Simulation summary

1. ZB InP, [111] axis strained uniaxially by -2.4%: Vashishta (force field) volume per atom 25.0 Å³/atom; vs lab value: unstrained InP (F-43m): volume 25.41 Å³/atom (diffraction)